Simulation summary

| Compound | Symmetry | System | Method | Remark | Result | measured |
|---|---|---|---|---|---|---|
| monoclinic ordered Sn1.5Ge1.5N4 | Pm | +2.25% biaxial strain in the (001) plane | PET-OMAD-S (machine-learned potential) | - | energy relative to the unstrained cell 7.988 meV/atom; mean in-plane stress, positive in tension 3.876 GPa | - |
| tetragonal ordered ZnS0.5Se0.5 | P-4m2 | +1.5% biaxial strain in the (110) plane | GW (G0W0@PBE) | - | computed band gap 2.16 eV | - |
| cubic MgOsYLu | F-43m | - | GGA-PBE | - | volume 21.4 Å³/atom | - |
| AlGaP2 | P3m1 | - | GGA-PBEsol | - | volume 20.3 Å³/atom | - |
| trigonal CoFe2Mn | P3m1 | - | GGA-PBE | - | volume 10.4 Å³/atom | - |
| YIn2GaO6 | R3 | +1% uniaxial strain along [1-100] | GGA-PBE | - | volume 12.7 Å³/atom | - |
| rhombohedral ordered Sn0.25Ge0.75 | R3m | -0.5% uniaxial strain along [11-20] | GFN1-xTB (tight binding) | - | energy relative to the unstrained cell 0.160 meV/atom; uniaxial stress, positive in tension -0.347 GPa | - |
| tetragonal BiGa2Se4 | P4/nnc | - | DFT-LDA | - | energy of formation -0.50 eV/atom | - |
| tetragonal VPbO3 | P4mm | - | rev-vdW-DF2 | - | lattice constant a 3.800 Å; lattice constant c 4.672 Å; density 7.533 g/cm³; mean distance to the nearest neighbour 1.944 Å | a = 3.798, c = 4.662 Å (single crystal, single-crystal X-ray diffraction) |
| FeIr3 | Pm-3m | - | PET-OMat-S (machine-learned potential) | not the ground state | shear modulus (Hill average) 160.1 GPa; Young's modulus (Hill average) 353.8 GPa; elastic constant C11 300.1 GPa; elastic constant C12 73.92 GPa; elastic constant C44 202.1 GPa; Poisson's ratio (Hill average) 0.105 | - |
| hexagonal MnB2 | P6/mmm | -3% biaxial strain in the (0001) plane | GGA-PBEsol | - | volume 7.2 Å³/atom | unstrained MnB2 (P6/mmm): volume = 7.92 Å³/atom (diffraction) |
| orthorhombic VMoW2S8 | Pmm2 | +0.75% biaxial strain in the (010) plane | PBE+D3(BJ) | - | volume 17.3 Å³/atom | - |
| trigonal TiSiC2 | P3m1 | at 3 GPa | GGA-PBEsol | - | computed smallest direct gap 1.295 eV | - |
| rhombohedral TiMg2GeO6 | R3 | -2.4% biaxial strain in the (10-10) plane | PBE+U | - | mean electron mass 1.43 m_e | - |
| WHfS3Te | P3m1 | at 2 GPa | PBE+D3(BJ) | - | density of states within about 0.2 eV of the Fermi level 0.387 states/eV per atom | - |
| tetragonal YGa2Sc2N5 | I-4m2 | - | SevenNet-l3i5 (machine-learned potential) | - | volume 14.2 Å³/atom | - |
| In2GaAlP4 | Cm | - | r²SCAN+D3(BJ) | doubtful: it includes the strain energy of another functional's geometry | energy of formation -0.48 eV/atom | - |
| MgZnO2 | Pmmn | +2.4% uniaxial strain along [001] | GGA-PBE | - | volume 10.0 Å³/atom | - |
| MoSeTe | - | 2D slab, +4.8% biaxial strain in its plane | GGA-PBEsol | doubtful | electron affinity 4.73 eV | - |
| cubic OsZnSr2O6 | Fm-3m | on the lattice of Sr2CdOsO6 | GGA-PBEsol | - | net moment 0.20 μB/atom | - |
| monoclinic Ga3AsP2O12 | C2 | +1.6% biaxial strain in the (100) plane, other dimensions held | GGA-PBEsol | - | lowest optical phonon at the zone centre (negative if imaginary) 45.01 cm⁻¹; mean electronic relative permittivity 2.840; long-wavelength refractive index (mean over directions) 1.685 | - |
| FeO | Fm-3m | +3.38% shear strain between [110] and [001] | GGA-PBEsol | - | net moment 1.99 μB/atom | - |
| rhombohedral ordered Sn0.5Si0.5C | R3m | - | r²SCAN | - | density of states within about 0.2 eV of the Fermi level 0.060 states/eV per atom | - |
| NbCo2Cu | P3m1 | - | GGA-PBEsol | - | energy of formation 0.23 eV/atom | - |